According to r2SCAN meta-GGA, WMo4C5 (P-6m2) has a resistivity ρ at 300 K of 9.5 micro-ohm cm.
According to SOGGA, Li2MgHgAs2 (P-4m2) has a cell volume per atom of 19.7 Å^3/atom.
According to GGA-PBEsol, Na2RbPS4 (I-42m) has an elastic modulus C13 of 14.85 GPa, an elastic modulus C33 of 29.45 GPa, an elastic modulus C44 of 9.14 GPa, a Poisson's ratio (Voigt–Reuss–Hill average) of 0.323, a longitudinal sound speed in the polycrystalline material of 3.949 km/s and a v_t (polycrystal) of 2.019 km/s.
At the r2SCAN meta-GGA level, CaPr2S3 (P-3m1) shows a density of states N(E) averaged over approximately E_F ± 0.2 eV of 1.512 states/eV per atom, an electron spin polarization in an energy window around E_F of 87.22 % and a maximum spin magnetic moment on a single atom of 2.398 Bohr magnetons.
According to GGA-PBEsol, HfAu4 (I4/m) has a density of states N(E) averaged over approximately E_F ± 0.2 eV of 0.283 states/eV per atom, a Hill-averaged shear modulus G_H of 46.84 GPa, a Young's modulus (Voigt–Reuss–Hill average) of 129.1 GPa, an elastic modulus C11 of 214.3 GPa, an elastic modulus C12 of 149.8 GPa and an elastic modulus C13 of 163.6 GPa.
According to HISS, Mo4Al (I4/m) has a theoretical E_gap of 0.00 eV.
At the r²SCAN0 level, cubic BAs shows a theoretical E_gap of 2.62 eV. As measured, it has a band gap of 1.83 eV (zincblende, single crystal, UV-Vis transmission).
According to MACE-MPA-0 (machine-learned potential), Cd3ZnTe4 (Pmm2) has a bulk modulus K of 36 GPa.
At the PBE0 level, Ba4CaTe5 (I4/mmm) (biaxially strained by +0.8% in the (110) plane) shows a lowest zone-center optical phonon frequency (negative if imaginary) of 26.82 cm^-1.
At the GGA-PBEsol level, GaAl2BP4 (R3m) (biaxially strained by +1.2% in the (0001) plane) shows a theoretical lowest direct bandgap of 0.849 eV.
At the PET-MAD-S 1.6 (machine-learned potential) level, Sc2GaC (R3m) (remark: without LO-TO splitting) shows a highest optical phonon frequency at Γ of 540 cm^-1.
According to BEEF-vdW, Fr2MoCuI6 (Fm-3m) (under an applied pressure of 1 GPa) (remark: not the ground state) has a net magnetic moment μ of 0.30 μ_B/atom.